PdNiY4 (space group #15)
functional: r²SCAN
V/N: 25.6 Å³/atom

HfTi3Nb2 (space group C2/m)
functional: r²SCAN
V/N: 18.4 Å³/atom

Sn2KCs2Br7 (space group #139)
functional: r²SCAN+rVV10
V/N: 40.1 Å³/atom

Ru19Tb5P12 (space group #189)
functional: r²SCAN
V/N: 14.8 Å³/atom

Am(IO3)3 (space group P21/c)
functional: r²SCAN
V/N: 16.1 Å³/atom
experiment: volume = 15.39 Å³/atom (203 K, diffraction)

Y2IrTe (space group R3m)
functional: r²SCAN+rVV10
V/N: 26.4 Å³/atom

Al12PdY4 (space group #229)
functional: r²SCAN
V/N: 18.9 Å³/atom

GaSb3P6O24 (space group #146)
functional: r²SCAN
V/N: 12.9 Å³/atom

TlCeSn2Br8 (space group P2/m)
functional: r²SCAN+U
V/N: 37.7 Å³/atom

In3FeY3Ge2 (space group #189)
functional: r²SCAN
V/N: 21.9 Å³/atom

LaNiRhGaSn (space group P4/nmm)
functional: r²SCAN
V/N: 19.8 Å³/atom

GaCuKF6 (space group #14)
functional: r²SCAN
V/N: 13.4 Å³/atom
experiment: volume = 13.52 Å³/atom (diffraction)

SrNiPdBi2 (space group P21/m)
functional: r²SCAN
V/N: 23.9 Å³/atom

inverse perovskite PbBa3O (space group #221)
functional: r²SCAN+rVV10
V/N: 32.4 Å³/atom
experiment: volume = 32.54 Å³/atom (diffraction)

PdAgF4 (space group #15)
functional: r²SCAN
V/N: 14.2 Å³/atom

ordered Cs1.5Rb0.5SeO3 (space group #164)
functional: r²SCAN+rVV10
V/N: 23.2 Å³/atom

CuNiMnSe4 (space group Imma)
functional: r²SCAN
V/N: 19.3 Å³/atom

V2Te3 (space group #2)
functional: r²SCAN
V/N: 25.3 Å³/atom

Au5In (space group C2/m)
functional: r²SCAN
V/N: 18.1 Å³/atom

PuSrRbBr6 (space group #163)
functional: r²SCAN+U
V/N: 41.9 Å³/atom

Co4CaP2 (space group #136)
functional: r²SCAN
V/N: 12.6 Å³/atom

Fe4SrO8 (space group #2)
functional: r²SCAN+U
V/N: 13.8 Å³/atom

Ga4Y3Ge2 (space group #12)
functional: r²SCAN
V/N: 20.8 Å³/atom

AuIrLa3 (space group #63)
functional: r²SCAN
V/N: 30.4 Å³/atom

AgPd4Y5 (space group #123)
functional: r²SCAN
V/N: 21.9 Å³/atom

Al2NiS4 (space group #166)
functional: r²SCAN+rVV10
V/N: 19.3 Å³/atom

Zn3Mg3La (space group #176)
functional: r²SCAN
V/N: 21.6 Å³/atom

Zn2MgCuSe4 (space group #121)
functional: r²SCAN
V/N: 23.0 Å³/atom

Y8Ge3Te3Se (space group R-3m)
functional: r²SCAN+rVV10
V/N: 28.1 Å³/atom

Co2PtAl3 (space group P4/mmm)
functional: r²SCAN
V/N: 12.5 Å³/atom

RuAgAs (space group P4/nmm)
functional: r²SCAN
V/N: 16.9 Å³/atom

Sn3AuP (space group #11)
functional: r²SCAN+rVV10
V/N: 25.0 Å³/atom